- fluorite-type lead(IV) oxide: r2SCAN+rVV10 mean atomic volume 12.4 Å³ per atom [expt.: PbO2 (P42/mnm): volume 13.87 Å³/atom (diffraction)]